SrMgP2O7 (P21/c): theory against experiment

Volume
- calculated, r2SCAN meta-GGA: 12.75 Å³/atom
- calculated, HSE06 hybrid DFT: 12.9 Å³/atom
- expt.: 12.72 Å³/atom (293 K, diffraction)